Simulation summary

## RbGeS2 (C2/m)
r2SCAN+rVV10 results
formation energy: -0.89 eV/atom

## CuLuSi (#186)
DFT-r2SCAN results
formation energy: -0.69 eV/atom

## CdTlF3 fluoroperovskite (#221)
DFT-HSE06 results
calculated band gap Eg: 5.49 eV

## AuTlO2 (#63)
DFT-HSE06 results
calculated band gap Eg: 2.33 eV

## Hg2GeSe4 (#121)
r2SCAN+rVV10 results
mass per unit volume: 6.73 g/cm3
decomposition energy (negative if stable): 20 meV per atom
crystal binding energy relative to isolated atoms: 2.60 eV/atom
experiment: Hg2GeSe4 (low-temperature tetragonal, I-4): density 7.231 g/cm³ (calculated from lattice parameters, X-ray)

## chalcopyrite ZnSiAs2
r2SCAN+rVV10 results
largest principal effective mass of holes: 0.39 m_e
separation ΔE between the top valence band and the next lower band at the hole band edge: 0.13 eV
minimum energy separation to the next conduction band for states near the CBM: 0.16 eV
smallest energy separation to the next band among states near the valence band maximum: 0.06 eV
magnitude of the exchange splitting of the conduction band edge: 0.00 eV
splitting between the spin-up and spin-down valence band maxima: 0.00 eV

## LiCrS2 (P-3m1)
r2SCAN+rVV10 results
atomic volume: 15.5 Å³/atom
experiment: volume 15.57 Å³/atom (diffraction)

## Fe2B3 (#194)
time-dependent LDA results
energy of the dominant peak in the electron energy-loss spectrum from time-dependent DFT: 27.2 eV

## NaScRhH6 (F-43m)
DFT-r2SCAN results
atomic volume: 8.7 Å³/atom

## Al4CO4 (#8)
DFT-HSE06 results
calculated band gap Eg: 4.72 eV

## GaInBeF4 (#62)
r2SCAN with independent particles and HSE06's gap, at 589 nm results
birefringence Δn at 589 nm for a photon energy below the direct gap: 0.342
refractive index at 589 nm (for photon energies below the direct gap): 2.04

## W4LuNa5O16 (#88)
DFT-r2SCAN results
remark: without LO-TO splitting
highest Γ-point phonon frequency: 955 cm-1
experiment: highest zone-centre phonon 935 cm⁻¹ (powder, ATR-FTIR)